Co<sub>5</sub>Al<sub>6</sub> (101) surface (#71), ISPIN = 1
functional: GGA-PBEsol
specific surface energy: 2.45 J/m²

CuAl<sub>8</sub>W<sub>7</sub>O<sub>32</sub> (#5)
functional: r2SCAN+U
remark: the magnetic order is undecided
magnetic moment: 0.02 Bohr magnetons per atom

Na<sub>3</sub>SiTe<sub>3</sub> (#14)
functional: HSE
computed bandgap: 2.72 eV

Tm<sub>3</sub>Mg<sub>2</sub>Al (#164)
functional: r²SCAN
shear modulus: 35 GPa
Young's modulus: 88 GPa

Ga16SnGe7S8 (I-4), (100) surface
functional: r²SCAN
specific surface energy: 0.64 J/m²

Y4S3 (Cmmm)
functional: r²SCAN
V/N: 23.4 Å³/atom

MgZn<sub>2</sub>As<sub>2</sub> (#164)
functional: the study of doping limits (r2SCAN, against HSE06's band edges)
lowest Fermi level attainable by p-type doping, referenced to the VBM: -0.61 eV
n-type doping limit below the conduction band minimum: 0.09 eV

SrZnO<sub>2</sub> (#62)
functional: a hybrid's calculation of manganese's light (HSE06 ΔSCF on r2SCAN+U's structure, scaled to measurement)
E<sub>em</sub>(Mn²⁺): 2.144 eV

LiInTe<sub>2</sub> (110) surface (#122)
functional: r2SCAN+rVV10
semi-local DFT electron affinity (EA): 3.69 eV
semilocal ionisation potential IP = E<sub>vac</sub> − E<sub>V</sub>: 5.78 eV

MgGa2GeN4 (I-42m), interstitial Mn
functional: the study of a defect (r2SCAN, against HSE06's band edges)
defect formation energy (DFE) with E<sub>F</sub> at the center of the band gap, under defect-favoring growth conditions: 3.88 eV
interstitial E<sub>f</sub> at E<sub>F</sub> = E<sub>g</sub>/2 (elemental chemical potential): 3.40 eV

Ga<sub>4</sub>TiO<sub>8</sub> (010) surface (#12), against: SiC
functional: band alignment (HSE06, as a correction to r2SCAN)
electron barrier height Φ<sub>e</sub> from cubic SiC calculated with HSE06: 0.63 eV
hole barrier height Φ<sub>h</sub> from cubic-phase SiC (HSE06): 1.40 eV
HSE06 minimum band offset with respect to cubic SiC: 0.63 eV

VPd<sub>15</sub>B<sub>8</sub> (#8)
functional: r²SCAN
formation energy from the elements: -0.24 eV atom⁻¹